First-principles data

We ran hybrid DFT (HSE06) on ScInY2N4 (C2/m) and found that its volume is 13.2 Å³ per atom.
We ran DFT (PBEsol) on hexagonal RbCuSe (P-6m2, no. 187) and found that its volume is 25.2 Å³ per atom.
When monoclinic Ga2Al3As5 (Cm, no. 8) is calculated with hybrid DFT (HSE06), the volume is 22.9 Å³ per atom.
When monoclinic Ca2MgN2 (Cc, no. 9) is calculated with DFT (r2SCAN), the volume is 16.1 Å³ per atom.
We ran WC on tetragonal SrMgAg (I4/mmm, no. 139) and found that its density of states within about 0.2 eV of the Fermi level is 0.702 states/eV per atom.
When rhombohedral Ti2InS (R3m, no. 160) is calculated with SevenNet-l3i5 (machine-learned potential), the elastic constant C44 is 29.05 GPa, the Poisson's ratio (Hill average) is 0.334, the longitudinal speed of sound in a polycrystal is 4.695 km/s, the transverse speed of sound in a polycrystal is 2.347 km/s and the elastic Debye temperature is 300.7 K.
We ran hybrid DFT (HSE06) on NiAgAl2 (Fm-3m) and found that its lowest optical phonon at the zone centre (negative if imaginary) is 111.0 cm⁻¹.
When rhombohedral Mg2CdZn2Se5 (R3m, no. 160) ((0001) in-plane biaxial strain of +1%) is calculated with hybrid DFT (HSE06), the theoretical band gap is 2.19 eV.
When trigonal Hf2SnS2Se4 (P3m1, no. 156) ((0001) in-plane biaxial strain of -1.5%) is calculated with HSE06+D3(BJ), the theoretical band gap is 0.70 eV.
We ran PET-OMat-S (machine-learned potential) on cubic TiTaMoIr (F-43m, no. 216) and found that its volume is 15.9 Å³ per atom.
We ran DFT (PBEsol) on W6PtAg (Pm-3) and found that its density of states within about 0.2 eV of the Fermi level is 0.911 states/eV per atom.
We ran PET-OMAD-S (machine-learned potential) on tetragonal Mg2AuCu (P4/mmm, no. 123) and found that its lowest optical phonon at the zone centre (negative if imaginary) is 49.77 cm⁻¹.
When rhombohedral CaAl2S4 (R-3m, no. 166) is calculated with DFT (LDA), the theoretical band gap is 1.46 eV. Experiment gives CaAl2S4 (Fddd) a band gap of 4.83 eV (single crystal, 13 K, optical absorption).
When rhombohedral Pb3CdSe2Te2 (R-3m, no. 166) is calculated with HSE03, the mean electron mass is 0.16 electron masses.
When orthorhombic HgMgSe2 (Pmc2_1, no. 26) (biaxially strained by +3.6% in the (001) plane, cell otherwise fixed) is calculated with r2SCAN0, the theoretical smallest direct gap is 2.251 eV.
When tetragonal LaRhGe (P4/nmm, no. 129) is calculated with DFT (PBEsol) (remark: without LO-TO splitting), the top optical phonon is 223 cm⁻¹.
When rhombohedral Pb2Sn2S3Se (R3m, no. 160) is calculated with PET-OMAD-S (machine-learned potential), the volume is 25.3 Å³ per atom.
When Au2InSnSb2 (R3m) is calculated with DFT (PBEsol), the elastic constant C33 is 83.96 GPa, the elastic constant C44 is 11.82 GPa, the Poisson's ratio (Hill average) is 0.456, the longitudinal speed of sound in a polycrystal is 3.038 km/s, the transverse speed of sound in a polycrystal is 0.864 km/s and the elastic Debye temperature is 100.4 K.
We ran AM05 on tetragonal WO3 (P4/ncc, no. 130) (-3% [110] uniaxial strain) and found that its theoretical smallest direct gap is 1.129 eV. In the lab, unstrained WO3 (P21/c) shows a smallest direct gap of 3.5 eV (direct optical gap, photoelectrochemical).
We ran BEEF-vdW on monoclinic WMo2STe3Se2 (Cm, no. 8) ((001) in-plane biaxial strain of +3%) and found that its energy relative to the unstrained cell is 20.46 meV/atom and its mean in-plane stress, positive in tension is 4.318 GPa.
We ran r2SCAN+SOC on Be2HgZnS4 (Cm) (remark: doubtful: it includes the strain energy of another functional's geometry) and found that its energy of formation is -0.83 eV per atom.
When BaPt2BAs (I4mm) is calculated with DFT (PBEsol), the resistivity times mean free path, ρλ (along c) is 63.03 10⁻¹⁶ Ω m².
We ran HISS on Pd8B3C (P422) and found that its theoretical band gap is 0.00 eV.
When rhombohedral SrHfO3 (R-3, no. 148) is calculated with DFT (PBEsol), the energy of formation is -3.35 eV per atom. As measured, SrHfO3 (monoclinic) has a formation enthalpy of -1783.6 kJ/mol (298 K).